1. CoRu5Sn6 [#12], -1.2% biaxial strain in the (001) plane: r2SCAN (remark: doubtful) volume 19 Å³/atom
2. SrCuInS3 [Cmcm], -1% uniaxial strain along [001]: PBEsol volume 20 Å³/atom
3. C16H14IN3S2 [P1], at 6 GPa: CHGNet 0.3.0+D3(BJ) (machine-learned potential) volume 8 Å³/atom
4. AlGa2NAs2 [Imm2]: mBEEF volume 18 Å³/atom
5. Pd3S [Cmcm], +2% biaxial strain in the (010) plane: PBEsol volume 15 Å³/atom
6. fcc rhodium, -1% biaxial strain in the (110) plane: MEAM (force field) volume 14 Å³/atom [observed: unstrained Rh (Fm-3m): volume = 13.75 Å³/atom (diffraction)]
7. Cd3Hg2S3Te2 [I-4m2], +1.2% uniaxial strain along [001]: SevenNet-0 (machine-learned potential) volume 30 Å³/atom
8. Ga6As5Sb [#156]: PBEsol volume 24 Å³/atom
9. Ti2Ni2In [#127]: r2SCAN volume 15 Å³/atom
10. WPt4Ag3 [#139]: PBEsol volume 16 Å³/atom
11. NbWRu2Ni2 [#44]: r2SCAN volume 14 Å³/atom
12. ordered FeS0.25Te0.75 [#99]: rev-vdW-DF2 volume 20 Å³/atom
13. PbMg2Se2Te [#71], +2.25% uniaxial strain along [001]: r2SCAN volume 26 Å³/atom
14. ZrNi2Cu3 [#191]: vdW-DF2 volume 15 Å³/atom
15. Li3AuZn [#15]: r2SCAN volume 15 Å³/atom
16. BaRuN3 [#26]: PET-OMat-S (machine-learned potential) volume 20 Å³/atom
17. Tl2NiCl5 [#107]: MACE-MPA-0 (machine-learned potential) volume 30 Å³/atom
18. MgRuCo2C [#123]: PBEsol volume 11 Å³/atom
19. Ca2Ir3As4 [#99]: PET-MAD-S 1.6 (machine-learned potential) volume 19 Å³/atom
20. C26H16O2 [#14]: HSE06+D3(BJ) (remark: doubtful: the cell isn't fully relaxed) volume 10 Å³/atom [observed: volume = 10.26 Å³/atom (296 K, diffraction)]
21. PdNi2In [P4/mmm], +1% biaxial strain in the (001) plane: CHGNet 0.3.0 (machine-learned potential) volume 14 Å³/atom
22. ScTa6Nb2 [P-3m1]: PET-OMat-S (machine-learned potential) volume 19 Å³/atom
23. Cd3Hg2Se2Te3 [#8], +0.8% biaxial strain in the (001) plane: r2SCAN volume 33 Å³/atom
24. N-niobium pentoxide: r²SCAN+rVV10 volume 14 Å³/atom [observed: Nb2O5 (C2/c): volume = 11.91 Å³/atom (diffraction)]